DFT results

Pd-Ni-In compound Pd<sub>2</sub>NiIn<sub>4</sub> (space group R-3m) by DFT (PBEsol) (remark: doubtful: two programs disagree under PBEsol) => volume 19.8 Å³/atom
LaYCu2Ge2 (space group P-3m1) by HSE06 hybrid DFT => volume 20.6 Å³/atom
V-Fe compound V<sub>5</sub>Fe (space group P4/mmm) by HSE06 hybrid DFT => volume 12.4 Å³/atom
titanium ruthenium phosphide TiRu<sub>6</sub>P<sub>4</sub> (space group P-6m2) by DFT (PBEsol) => volume 13.3 Å³/atom
L12 ScRh<sub>3</sub> by HSE06 hybrid DFT => volume 14.6 Å³/atom; vs expt.: volume 14.93 Å³/atom (diffraction)
RbO2Cl (space group Cmcm) by r2SCAN meta-GGA => volume 20.0 Å³/atom
lithium copper phosphide Li<sub>2</sub>CuP (space group F-43m) by BLYP => volume 12.8 Å³/atom; vs expt.: Li2CuP (P-3m1): volume 13.68 Å³/atom (diffraction)
Li-Mg-La-Pd compound LiMgLaPd<sub>2</sub> (space group I-4m2) by PET-OMAD-S (machine-learned potential) => volume 19.9 Å³/atom
Zr<sub>4</sub>C<sub>2</sub>TeSe (space group P-6m2) by r2SCAN meta-GGA => volume 17.4 Å³/atom
VSiGe (space group P3<sub>2</sub>12) by HSE06 hybrid DFT => volume 13.3 Å³/atom
RbLi2InBr5Cl (space group P1), pressure: 1 GPa by r2SCAN meta-GGA => volume 30.2 Å³/atom
cadmium zinc selenide Cd<sub>2</sub>Zn<sub>3</sub>Se<sub>5</sub> (space group Imm2) by r2SCAN meta-GGA => volume 25.0 Å³/atom